First-principles data

We ran HSE06+D3(BJ) on PbMnBr$_{2}$I$_{2}$ [No. 12] (lattice parameters set to PbCdBr$_{2}$I$_{2}$ values) (remark: without LO-TO splitting) and found that its highest Γ-point phonon frequency is 164 cm⁻¹.

We ran r2SCAN+D3(BJ) on wurtzite mercury sulfide (remark: without LO-TO splitting) and found that its highest Γ-point phonon frequency is 290 cm⁻¹. In the lab, HgS (P3121) shows a highest zone-centre phonon of 342 cm⁻¹ (Raman and infrared spectroscopy).

When IrTeBr [P3m1] is calculated with PET-MAD-S 1.6+D3(BJ) (machine-learned potential) (remark: without LO-TO splitting), the highest Γ-point phonon frequency is 223 cm⁻¹.

When L12 TiPd$_{3}$ is calculated with r²SCAN (remark: without LO-TO splitting), the highest Γ-point phonon frequency is 214 cm⁻¹.

When Zn5Ag [P4/mmm] is calculated with PBEsol (remark: without LO-TO splitting), the highest Γ-point phonon frequency is 180 cm⁻¹.

When VCo$_{2}$Zn [No. 225] is calculated with PET-OMat-S (machine-learned potential) (remark: without LO-TO splitting), the highest Γ-point phonon frequency is 251 cm⁻¹.

When Mg2AuN [R-3m] is calculated with PBEsol (remark: without LO-TO splitting), the highest Γ-point phonon frequency is 503 cm⁻¹.

We ran EAM (force field) on Pd$_{5}$PtAg$_{2}$ [No. 10] (remark: without LO-TO splitting) and found that its highest Γ-point phonon frequency is 212 cm⁻¹.

When In3AlAs3P [R3m] is calculated with r²SCAN (remark: without LO-TO splitting), the highest Γ-point phonon frequency is 423 cm⁻¹.

When LaPd$_{2}$Al [No. 166] is calculated with HSE06 (remark: without LO-TO splitting), the highest Γ-point phonon frequency is 276 cm⁻¹.

We ran PET-OMat-S (machine-learned potential) on Pt$_{2}$B [No. 194] ((0001) in-plane biaxial strain of +0.75%) (remark: without LO-TO splitting) and found that its highest Γ-point phonon frequency is 454 cm⁻¹.

When AuPS$_{2}$ [No. 6] ((100) in-plane biaxial strain of +1%) is calculated with rev-vdW-DF2 (remark: without LO-TO splitting), the highest Γ-point phonon frequency is 557 cm⁻¹.

When NaBiHf$_{2}$O$_{6}$ [No. 44] (ε_[001] = +1%, uniaxial) is calculated with HSE06 (remark: without LO-TO splitting), the highest Γ-point phonon frequency is 803 cm⁻¹.

When K2LiAlH6 [Fm-3m] (at 3 GPa) is calculated with r²SCAN (remark: without LO-TO splitting), the highest Γ-point phonon frequency is 1588 cm⁻¹.

When ZrPtSSe$_{3}$ [No. 156] ((0001) in-plane biaxial strain of +2.25%) is calculated with r2SCAN+D3(BJ) (remark: without LO-TO splitting), the highest Γ-point phonon frequency is 303 cm⁻¹.

When C15b MgYNi$_{4}$ is calculated with r²SCAN (remark: without LO-TO splitting), the highest Γ-point phonon frequency is 299 cm⁻¹.

When Mg4ZnCdS6 [C2/m] is calculated with PBEsol (remark: without LO-TO splitting), the highest Γ-point phonon frequency is 372 cm⁻¹.

We ran MACE-MPA-0+D3(BJ) (machine-learned potential) on InGaSSe [No. 160] (remark: without LO-TO splitting) and found that its highest Γ-point phonon frequency is 302 cm⁻¹.

We ran PBEsol on Sr$_{2}$RuAlO$_{6}$ [No. 225] ((001) in-plane biaxial strain of +1%) (remark: not the ground state; without LO-TO splitting) and found that its highest Γ-point phonon frequency is 793 cm⁻¹.

We ran MACE-MPA-0 (machine-learned potential) on Sc$_{2}$SnSiO$_{7}$ [No. 8] (remark: without LO-TO splitting) and found that its highest Γ-point phonon frequency is 984 cm⁻¹.

When Ga$_{2}$AlP$_{2}$As [No. 44] is calculated with PBEsol (remark: without LO-TO splitting), the highest Γ-point phonon frequency is 427 cm⁻¹.

When phosphonium bromide [No. 129] ([100], [001] shear strain component = +1.5%) is calculated with rVV10 (remark: without LO-TO splitting), the highest Γ-point phonon frequency is 2378 cm⁻¹.

We ran r²SCAN on BaSrO4 [Cmmm] (+1% biaxial strain in the (100) plane) (remark: without LO-TO splitting) and found that its highest Γ-point phonon frequency is 918 cm⁻¹.

We ran LDA on Pb$_{2}$SnS$_{2}$Se [No. 156] (remark: without LO-TO splitting) and found that its highest Γ-point phonon frequency is 233 cm⁻¹.

When Ga$_{5}$NP$_{4}$ [No. 82] is calculated with GFN1-xTB (tight binding) (remark: without LO-TO splitting), the highest Γ-point phonon frequency is 365 cm⁻¹.

When Cu$_{4}$SnPbSe$_{6}$ [No. 8] is calculated with PET-OMat-S (machine-learned potential) (remark: without LO-TO splitting), the highest Γ-point phonon frequency is 204 cm⁻¹.

We ran PBEsol on Ta$_{2}$V$_{2}$WCr [No. 99] (remark: without LO-TO splitting) and found that its highest Γ-point phonon frequency is 297 cm⁻¹.

We ran r²SCAN on SnGeO$_{4}$ [No. 65] (remark: without LO-TO splitting) and found that its highest Γ-point phonon frequency is 808 cm⁻¹.

We ran PET-MAD-S 1.6 (machine-learned potential) on BaCaAg$_{2}$As$_{2}$ [No. 164] (+2% equibiaxial strain in (11$\bar{2}$0), other strain components zero) (remark: without LO-TO splitting) and found that its highest Γ-point phonon frequency is 184 cm⁻¹.

We ran r²SCAN on scheelite-type SrMoO4 [I41/a] (+0.75% biaxial strain in the (001) plane) (remark: without LO-TO splitting) and found that its highest Γ-point phonon frequency is 899 cm⁻¹. Experiment gives unstrained SrMoO4 (I41/a) a highest zone-centre phonon of 886 cm⁻¹ (powder, FT-Raman).

When tetragonal thallium indium ditelluride (pressure: 1.5 GPa) is calculated with r²SCAN (remark: without LO-TO splitting), the highest Γ-point phonon frequency is 192 cm⁻¹.

When NiPd$_{2}$In$_{3}$ [No. 164] (lattice parameters set to Pd$_{2}$PtIn$_{3}$ values) is calculated with HSE06 (remark: without LO-TO splitting), the highest Γ-point phonon frequency is 152 cm⁻¹.